According to r2SCAN+rVV10, C6H6Cl6FeO9Ru2 (space group P-1) (at 0.5 GPa) has an atomic volume of 14.9 Å³ per atom. Experiment gives C6H6Cl6FeO9Ru2 (P-1) at ambient pressure a volume of 16.04 Å³/atom (120 K, diffraction).
According to r2SCAN+D4+SOC, Xe (space group #225) (relaxed from fcc) has an atomic volume of 62.2 Å³ per atom.
According to DFT-r2SCAN, RuSb4 (space group #20) has an atomic volume of 25.5 Å³ per atom.
At the PET-OMAD-S (machine-learned potential) level, Ga2LiPSe2 (space group #119) shows an atomic volume of 21.9 Å³ per atom.
At the rVV10 level, SiP (space group #160) shows an atomic volume of 21.0 Å³ per atom. When SiP (Cmc21) is measured, the volume is 20.64 Å³/atom (293 K, diffraction).
According to rev-vdW-DF2, Nb2WS6 (space group #187) has an atomic volume of 19.2 Å³ per atom.
According to DFT-HSE06, Sn3In3Au4Sb2 (space group #160) ((0001) biaxial strain, ε = +1%) has an atomic volume of 25.1 Å³ per atom.
At the optB88-vdW level, hcp Cu (space group P63/mmc) shows an atomic volume of 11.8 Å³ per atom. Experimentally, Cu (Fm-3m) has a volume of 11.81 Å³/atom (diffraction).
According to DFT-HSE06, Sc4SbS3 (space group Pmm2) has an atomic volume of 19.9 Å³ per atom.
According to DFT-PBEsol, PtMg2Ca (space group #63) has an atomic volume of 22.2 Å³ per atom.
According to DFT-PBEsol, InPdF6 (space group #2) (ε_[100] = -2.4%, uniaxial) has an atomic volume of 13.8 Å³ per atom.
At the DFT-r2SCAN level, MnFeIr2Co2In2 (space group P-4m2) shows an atomic volume of 14.6 Å³ per atom.
According to LAK, Fe4AlSi3 (space group P4/mmm) (-2.4% biaxial strain in the (100) plane) has an atomic volume of 10.3 Å³ per atom.
According to rigid-ion Morse (force field), Zn4MgO5 (space group #71) ((001) biaxial strain, ε = +2%) has an atomic volume of 9.4 Å³ per atom.
At the N12 level, Ga4InP3Sb2 (space group #44) (ε_[001] = +1.6%, uniaxial) shows an atomic volume of 24.2 Å³ per atom.
At the DFT-r2SCAN level, LiICl2 (space group P63/mmc) (at 2 GPa) shows an atomic volume of 24.9 Å³ per atom.
According to PET-MAD-S 1.6 (machine-learned potential), WV2SiGe5 (space group #1) (ε_[010] = -3.6%, uniaxial) has an atomic volume of 13.9 Å³ per atom.
According to DFT-r2SCAN, TaNbBiO7F (space group Amm2) has an atomic volume of 12.7 Å³ per atom.
At the PET-MAD-S 1.6 (machine-learned potential) level, L12 Cu3Ag shows an atomic volume of 13.0 Å³ per atom.
According to DFT-PBEsol, Rh3Co2Ru3 (space group #25) (at 7.5 GPa) has an atomic volume of 12.4 Å³ per atom.
At the DFT-r2SCAN level, AlCo6Mg5 (space group #71) shows an atomic volume of 14.3 Å³ per atom.
According to DFT (LDA), Hg3Ir2Sc3 (space group #189) has an atomic volume of 17.9 Å³ per atom.
At the DFT-r2SCAN level, Rh3PtCo4 (space group #160) (at 2.5 GPa) shows an atomic volume of 12.6 Å³ per atom.
At the DFT-PBEsol level, BaBF5 (space group Pmn21) shows an atomic volume of 13.4 Å³ per atom.
At the DFT-PBEsol level, Pb2CoMn3V2 (space group #160) shows an atomic volume of 13.6 Å³ per atom.
According to PET-OMat-S (machine-learned potential), V5Se4 (space group #87) (at 4 GPa) has an atomic volume of 15.5 Å³ per atom.
At the DFT-r2SCAN level, In2CaO4 (space group #139) shows an atomic volume of 13.1 Å³ per atom.
According to DFT-PBEsol, Pt8Ag (space group I4/mmm) has an atomic volume of 15.3 Å³ per atom.
At the DFT-PBEsol level, Ba4Zn2N2AsP (space group Pm) shows an atomic volume of 24.8 Å³ per atom.
At the DFT-r2SCAN level, Bi3CuAuCo (space group #164) (at 1.5 GPa) shows an atomic volume of 21.5 Å³ per atom.
According to DFT-HSE06, Au4GeSb3 (space group #221) has an atomic volume of 22.3 Å³ per atom.
At the SevenNet-0 (machine-learned potential) level, In2Se (space group #58) (at 8 GPa) shows an atomic volume of 23.6 Å³ per atom.